| crystal | space group | system | theory | remark | result | measured |
|---|---|---|---|---|---|---|
| Ir16GaSi15 | Cm | - | r2SCAN | - | magnetic moment 0.00 μB/atom | - |
| Hf2Te3 | R-3 | (11-20) surface | r2SCAN+rVV10 | - | work function 4.58 eV | - |
| CaCu5-type LaCu<sub>5</sub> | - | - | r2SCAN | - | resistivity at 300 K of a square wire 8 nm wide in r2SCAN 19.3 μΩ cm | - |
| rhombohedral Li<sub>2</sub>ZrTeO<sub>6</sub> | R3, #146 | - | r2SCAN | - | density 5.11 g/cm³; energy above competing phases -3 meV/atom; cohesive energy 5.11 eV/atom | - |
| monoclinic Hf<sub>15</sub>CuGe<sub>16</sub> | Cm, #8 | - | PBEsol | - | shear modulus 58 GPa; Young's modulus 152 GPa | - |
| monoclinic Ti<sub>47</sub>In<sub>16</sub>Sb | Cm, #8 | - | r2SCAN | the magnetic order is undecided | largest atomic moment 1.06 μB; magnetisation 0.02 T; size of the spin polarisation at Fermi level 8 % | - |
| triclinic ordered Ga<sub>1.75</sub>Al<sub>0.25</sub>O<sub>3</sub> | P-1, #2 | - | HSE06 | - | calculated band gap with spin-orbit coupling 4.38 eV; density 5.67 g/cm³; energy above competing phases 2 meV/atom | - |
| triclinic Be<sub>7</sub>NiAl<sub>8</sub>Si<sub>8</sub>N<sub>24</sub> | P1, #1 | - | r2SCAN | the magnetic order is undecided | magnetic moment 0.04 μB/atom | - |
| orthorhombic ScTiGe<sub>4</sub> | Amm2, #38 | (102) slab | r2SCAN+rVV10 | - | surface energy 1.32 J/m2 | - |
| monoclinic Y<sub>5</sub>Ge<sub>2</sub>O<sub>12</sub> | C2/m, #12 | - | r2SCAN | - | shear modulus 75 GPa; Young's modulus 196 GPa | - |
| Pt2Ga2Al | P-3m1 | - | r2SCAN | - | density 11.44 g/cm³; energy above competing phases 29 meV/atom; cohesive energy 4.92 eV/atom; states at Fermi level 0.18 per eV per atom | - |
| cubic ScRh<sub>2</sub>Tl | Fm-3m, #225 | (331) slab | r2SCAN | - | surface energy 1.55 J/m2 | - |
| Zr2PdSb3 | P-4m2 | - | LDA | - | bulk modulus 118 GPa | - |
| MoSi2-type Zr2Pd | I4/mmm | - | r2SCAN+rVV10 | - | volume 19.8 Å³/atom | volume = 19.87 Å³/atom (diffraction) |
| orthorhombic octasulfur monoxide (S<sub>8</sub>O) | Pca2<sub>1</sub>, #29 | (001) slab | r2SCAN+rVV10 | - | surface energy 0.17 J/m2 | - |
| trigonal Fe<sub>2</sub>Si<sub>3</sub> | P-3m1, #164 | dilute P impurity | r2SCAN | - | heat of solution of P -0.23 eV; heat of solution of P at saturation 0.42 eV; change of volume by one atom of P -1.0 Å³ | - |
| La3P2Se | P-3m1 | (10-12) surface | the study of adsorption in HSE06+D4 (starting from r2SCAN's structures) | - | adsorption energy of H by HSE06+D4 0.24 eV | - |
| hexagonal Sc<sub>3</sub>Si<sub>5</sub> | P-62m, #189 | (21-31) slab | PBEsol | - | surface energy 1.35 J/m2 | - |
| trigonal Ge<sub>2</sub>As<sub>2</sub>Se<sub>5</sub> | P-3m1, #164 | - | a fit to the RPA's screening (on r2SCAN's bands) | - | inverse range of the screening 1.23 Å⁻¹ | - |
| hexagonal MoCoP<sub>2</sub> | P6<sub>3</sub>/mmc, #194 | (10-14) slab, without spin polarization | r2SCAN | - | work function 4.98 eV | - |
| cubic Ba<sub>24</sub>W<sub>7</sub>O<sub>42</sub>(SO<sub>6</sub>) | Fm-3m, #225 | - | HSE06 | - | magnetic moment 0.00 μB/atom | - |
| monoclinic Ca<sub>2</sub>CdTe<sub>3</sub> | Cc, #9 | - | r2SCAN+rVV10 | - | magnetic moment 0.00 μB/atom | - |
| monoclinic Y<sub>3</sub>CoRh | P2<sub>1</sub>/m, #11 | - | r2SCAN | the magnetic order is undecided | largest atomic moment 1.36 μB; magnetisation 0.00 T; size of the spin polarisation at Fermi level 0.00 %; lead of parallel spins over the best other order -6 meV per magnetic atom | - |
| monoclinic Cs<sub>2</sub>Mo<sub>3</sub>O<sub>10</sub> | C2/c, #15 | (111) slab | r2SCAN | perhaps lowered by a distortion | surface energy 0.26 J/m2 | - |
| trigonal K<sub>2</sub>SnSb<sub>2</sub>Se<sub>6</sub> | P-3, #147 | - | DD-r2SCANH with spin-orbit coupling | - | excess of the least direct gap over the band gap by DD-r2SCANH 0.42 eV | - |
| monoclinic Nb<sub>5</sub>Mo | C2/m, #12 | - | r2SCAN | - | magnetic moment 0.00 μB/atom | - |
| rhombohedral Sr<sub>2</sub>Zr<sub>7</sub>O<sub>16</sub> | R-3, #148 | - | HSEsol | - | volume 12.4 Å³/atom | - |
| trigonal ordered Cd<sub>0.25</sub>Zn<sub>0.75</sub>O | P3m1, #156 | - | HSE06 | - | calculated band gap 1.75 eV | Cd0.25Zn0.75O (alloy, P63mc): band gap = 2.46 eV (film, near-band-edge luminescence) |
| monoclinic manganese(II) phosphate (Mn<sub>3</sub>(PO<sub>4</sub>)<sub>2</sub>) | P2<sub>1</sub>/c, #14 | - | r2SCAN+rVV10 | - | largest atomic moment 4.24 μB; magnetisation 0.00 T; lead of parallel spins over the best other order -29 meV per magnetic atom | - |
| triclinic Mg<sub>8</sub>Hg<sub>3</sub>GeS<sub>12</sub> | P1, #1 | (-314) slab | r2SCAN | - | surface energy 0.47 J/m2 | - |
| Zr6Ta6F | Fd-3m | no spin | r2SCAN | - | volume 19.6 Å³/atom | - |
| orthorhombic RbCdAuS<sub>2</sub> | Pcca, #54 | - | r2SCAN | - | volume 27.7 Å³/atom | volume = 27.03 Å³/atom (diffraction) |